First-principles data

[r²SCAN+D3(BJ)] monoclinic BiSbSeTe2 in Cm, under biaxial strain of +4.5% in the (001) plane: strain energy per atom = 18.16 meV per atom, average in-plane stress (σ_xx + σ_yy)/2 (tensile > 0) = 1.837 GPa
[DFT-PBEsol] antiperovskite PdFe3N, under biaxial strain of +1.5% in the (001) plane: D(E) averaged from about 0.2 eV below to about 0.2 eV above E_F = 0.883 states/eV per atom, spin polarisation in the vicinity of the Fermi level = -60.48 %, largest atomic spin magnetic moment = 2.585 μB, average in-plane stress (σ_xx + σ_yy)/2 (tensile > 0) = 5.558 GPa
[DFT-PBE] Ti4CdSnC2 in P-6m2, +1.2% biaxial strain in the (0001) plane: computed bandgap = 0.00 eV
[DFT-PBE] tetragonal lanthanum oxytelluride in I4/mmm: V/N = 22.6 Å3/atom; vs experiment: volume = 22.26 Å³/atom (diffraction)
[DFT-PBE] tetragonal Sn2Ag3Cu3 in P4mm, at 10 GPa: computed bandgap = 0.00 eV
[RPBE] orthorhombic SnHfCa2O6 in Amm2 (remark: doubtful): hole effective mass m_h* harmonically averaged over directions = 1.681 m_0
[GFN1-xTB (tight binding)] CuAu-type In0.5Ga0.5P: elastic tensor component C44 = 42.30 GPa, Poisson's ratio (Hill) = 0.302, Vickers hardness (empirical model) = 4.981 GPa, polycrystalline P-wave velocity = 5.227 km/s, aggregate shear-wave velocity V_S = 2.785 km/s, Debye temperature from elastic constants = 320.9 K
[DFT-PBE] rocksalt tantalum(IV) carbide (remark: without LO-TO splitting): highest phonon wavenumber at q = 0 (without LO–TO splitting) = 539 cm⁻¹
[SCAN] tetragonal ordered SnTe0.5S0.5 in P4/mmm: lowest optical-branch frequency at the BZ center (negative for an imaginary mode) = -144.9 cm⁻¹
[SevenNet-0 (machine-learned potential)] cubic zirconium(IV) silicate in F-43m, under biaxial strain of -1.5% in the (110) plane (remark: without LO-TO splitting): highest phonon wavenumber at q = 0 (without LO–TO splitting) = 1057 cm⁻¹; vs experiment: unstrained ZrSiO4 (zircon, tetragonal, I41/amd): highest zone-centre phonon = 1008 cm⁻¹ (Raman spectroscopy)
[EAM (force field)] tetragonal Al4CuNi3 in P4/mmm, +3% [001] uniaxial strain: V/N = 13.5 Å3/atom
[DFT-PBEsol] tetragonal stannic sulfide in I4/m (remark: doubtful: the gap is so narrow that the bands may be inverted): hole effective mass m_h* harmonically averaged over directions = 0.704 m_0
[DFT-PBE] monoclinic Sc4N3F3 in C2: CBM effective mass = 1.86 m_0
[DFT-PBEsol] trigonal HfTi2CN2 in P3m1: mass density = 8.476 g/cm^3, average nearest-neighbor distance ⟨d_NN⟩ = 2.152 Å, lattice parameter a = 3.082 Å, lattice constant c = 7.485 Å, Hf-site bond length averaged over the 6 nearest neighbours = 2.228 Å
[DFT-PBE] orthorhombic SnZnTa2 in Pmmm, under biaxial strain of +0.8% in the (001) plane: D(E) averaged from about 0.2 eV below to about 0.2 eV above E_F = 0.545 states/eV per atom, strain energy per atom = 2.153 meV per atom, average in-plane stress (σ_xx + σ_yy)/2 (tensile > 0) = 2.422 GPa
[DFT-PBE] rhombohedral ordered Cd0.5Zn0.5Te in R3m: lattice parameter a = 4.519 Å, lattice constant c = 22.27 Å, mass density = 5.478 g/cm^3, average nearest-neighbor distance ⟨d_NN⟩ = 2.726 Å
[optB88-vdW] monoclinic Ge3C5 in Cm, at 1.5 GPa: V/N = 12.8 Å3/atom
[DFT-PBE] trigonal SnMgAu2Y2 in P3m1: D(E) averaged from about 0.2 eV below to about 0.2 eV above E_F = 0.776 states/eV per atom
[DFT-PBEsol] rhombohedral TiSiC2 in R3m, under biaxial strain of +0.75% in the (0001) plane: lowest optical-branch frequency at the BZ center (negative for an imaginary mode) = 168.9 cm⁻¹
[DFT (LDA)] h-boron nitride, +2% [1-100] uniaxial strain (remark: doubtful): hole effective mass m_h* harmonically averaged over directions = 0.910 m_0
[PET-OMat-S+D3(BJ) (machine-learned potential)] wurtzite ZnSe in P63mc: formation enthalpy = -0.65 eV/atom; vs experiment: ZnSe (F-43m): formation enthalpy = -163.18 kJ/mol
[PBE+D3(BJ)] trigonal calcium nitride fluoride in P-3m1: V/N = 15.4 Å3/atom
[DFT-r2SCAN] tetragonal Al2BiLaO6 in P4/mmm: hole effective mass m_h* harmonically averaged over directions = 1.156 m_0
[PBE+D3(BJ)] cubic ordered InAs0.25Sb0.75 in P-43m: formation enthalpy = -0.06 eV/atom